Calculated properties

When KTlPb2Cl6 (space group R3) (+3% biaxial strain in the (10-10) plane, other dimensions held) is calculated with DFT (PBEsol), the calculated energy band gap is 2.89 eV.
We ran r2SCAN meta-GGA on Y2Ag2Te (space group Amm2) and found that its volume per atom is 26.6 A^3/atom.
When Hf2ZrAl3 (space group Cmmm) is calculated with PET-OMat-S (machine-learned potential), the lowest q = 0 optical phonon frequency ν_opt (minus sign if imaginary) is 118.4 cm-1.
We ran DFT (PBEsol) on W2IrAg (space group Pmmm) and found that its bulk resistivity at room temperature is 17.1 micro-ohm cm.
When Al3BP4 (space group R3m) is calculated with r2SCAN meta-GGA, the volumetric mass density is 2.432 g/cc, the average nearest-neighbor distance is 2.221 angstrom, the cell length a is 3.717 angstrom, the c is 36.91 angstrom and the average nearest-neighbor distance at the 4-coordinate Al site is 2.329 angstrom.
We ran DFT (PBEsol) on Zn3InAlSe5S (space group R3) and found that its bulk modulus is 46 GPa.
When Y6SnGeC2 (space group Fm-3m) is calculated with GAM, the electronic DOS in a window of about ±0.2 eV centered on the Fermi energy is 0.468 states/eV per atom.
We ran HSE06 hybrid DFT on Hf2Zr2C (space group P-3m1) and found that its bulk modulus is 122 GPa.
We ran r2SCAN meta-GGA on Ni3In (space group Pm-3m) and found that its cell length a is 3.699 angstrom, its volumetric mass density is 9.546 g/cc, its average nearest-neighbor distance is 2.615 angstrom, its shortest Ni–neighbor distance in the first coordination shell is 2.615 angstrom and its largest Ni–ligand distance in the first coordination shell is 2.615 angstrom. Experimentally, it has a = 3.75 Å (powder).
We ran DFT-LDA on chalcopyrite-type CuPN2 (+0.8% uniaxial strain along [001]) and found that its calculated direct gap E_g,dir is 2.147 eV.
When Ag3In (space group P-6m2) is calculated with PET-OMAD-S (machine-learned potential), the volume per atom is 18.1 A^3/atom. In experiments on Ag3In (Pm-3m), the volume is 17.79 Å³/atom (diffraction).
When Cu8Ga (space group I4/mmm) is calculated with r²SCAN+rVV10, the volume per atom is 11.6 A^3/atom.
We ran SG4 on Cu2P (space group Fm-3m) and found that its lowest q = 0 optical phonon frequency ν_opt (minus sign if imaginary) is 164.5 cm-1.
When Pb2ClF5 (space group I4mm) is calculated with vdW-DF3-opt2, the electron effective mass m* is 0.53 mₑ.
We ran SOGGA on LaYAgZn (space group F-43m) and found that its volume per atom is 24.1 A^3/atom.
We ran HSE06 hybrid DFT on LaZn2HgSi (space group I4mm) and found that its electronic DOS in a window of about ±0.2 eV centered on the Fermi energy is 0.194 states/eV per atom.